Calculated properties

MgLi2TiSe4 (space group #82) / r2SCAN meta-GGA / atomic volume 25 Å³ per atom
LaNiO4 (space group P-1), +2% uniaxial strain along [001] / DFT (PBEsol) / longest center-to-vertex distance in the La coordination polyhedron 2.572 Å / ⟨ε⊥⟩ -0.740 %
NiIn2 (space group #225) / r2SCAN meta-GGA / atomic volume 20 Å³ per atom
LiScPt (space group #11) / HISS+SOC / mean density of states in a window of roughly ±0.4 eV centred on EF 0.400 states/eV per atom
PtRh (space group #166) / DFT-LDA / atomic volume 14 Å³ per atom
MgZn3Te4 (space group #215), +3% biaxial strain parallel to (110), zero out-of-plane strain / DD-RSH-CAM / calculated direct band gap 2.322 eV; vs lab value: unstrained MgZn3Te4 (alloy, F-43m): band gap = 2.4 eV (UV-vis-NIR transmittance)
BaCuP (space group #194) / PET-MAD-S 1.6 (machine-learned potential) / softest optical mode frequency at q = 0 (negative if unstable) 73.92 cm⁻¹
TiCrIr6 (space group #123) / DFT (PBEsol) / shear sound speed (polycrystalline) 3.411 km/s / elastic-constant Debye temperature TD 469.6 K
Li2RaSiSe4 (space group I-42m) / r2SCAN+SOC / formation energy from the elements -1.4 eV per atom
WHfTiO6 (space group P1) / MS-B86bl (remark: doubtful: it includes the strain energy of another functional's geometry) / ΔE_mix vs. C2 WTi2O6 and C2 WHf2O6 13.82 meV/atom
Mg5Se2Te3 (space group #119) / HSE06 hybrid DFT / softest optical mode frequency at q = 0 (negative if unstable) 42.05 cm⁻¹
Sr2Fe2OS2H2 (space group #139), using the Sr2Fe2OS2F2 cell parameters / DFT (PBEsol) / total magnetic moment per atom 0.8 Bohr magnetons per atom
α-PbO (space group P4/nmm), +0.8% uniaxial strain along [100] / rVV10 / strain energy 0.014 meV/atom / uniaxial stress (+ tensile, − compressive) 0.028 GPa
FePt2Ni (space group #123) / r2SCAN+SOC / total magnetic moment per atom 1.3 Bohr magnetons per atom
B2NP (space group #115), under 4 GPa pressure / GFN1-xTB (tight binding) / softest optical mode frequency at q = 0 (negative if unstable) 387.5 cm⁻¹
In4Bi (space group #164), +1.6% uniaxial strain parallel to [1-100] / DFT (PBEsol) / softest optical mode frequency at q = 0 (negative if unstable) 19.91 cm⁻¹